compound; space group; case; theory; remark; result; experiment
orthorhombic Cs2ZrPAs; Immm; -; PET-OMat-S (machine-learned potential); doubtful: it relaxed to a cell whose proportions differ from the given one's by over 8%; volume 37 Å³/atom; -
rhombohedral Zr2Rh2BiSb; R3m; (11-20) slab, 6.8 Å slab; revPBE; -; work function 3.8 eV; -
orthorhombic Sr3ZrSn2O9; Cmmm; -; r²SCAN; -; mean electron mass 0.33 m_e; -
C15 SrRh2; -; neutral carbon at an interstitial site, supercell of 24 atoms, under strontium-rich conditions; SevenNet-0 (machine-learned potential); -; defect formation energy -0.6 eV; -
tetragonal Ti3Cu2Al2; I4mm; substitutional platinum impurity at the copper site (site 2 of 2), x_Pt = 10%; r²SCAN; -; density of states within about 0.4 eV of the Fermi level 0.642 states/eV per atom; -
silicon; -; (110) slab, 17.4 Å thick hydrogen-passivated film; HSE; -; electron affinity 3.5 eV; -
orthorhombic TiTaSi4; F222; (110) slab, 8.3 Å slab; GGA-PBE; -; work function 4.2 eV; -
Si3CGe2; I-4m2; N substituting for C, 1 in 5; SevenNet-l3i5 (machine-learned potential); -; substitution energy -0.8 eV; -
orthorhombic Sn2Si3CGe4; Imm2; substitutional bismuth impurity at the germanium site (site 1 of 4), x_Bi = 12.5%; r²SCAN; -; "lattice constant a 3.975 Å; lattice constant b 3.952 Å; lattice constant c 28.29 Å; mean distance from the doped site to its 4 nearest neighbours 2.643 Å; change in volume per atom 4.091 %"; -
trigonal Cd2Hg2TeSe3; P3m1; -; GGA-PBEsol; -; energy of formation -0.3 eV/atom; -
LaScTe; -; (100) slab, ca. 9 Å thick, in the ordered crystal's own setting; r²SCAN; -; density of states within about 0.2 eV of the Fermi level 0.915 states/eV per atom; -
monoclinic yttrium niobate; -; -; HSE06@PBE; -; calculated band gap 5.7 eV; band gap 4.4 eV (transmittance)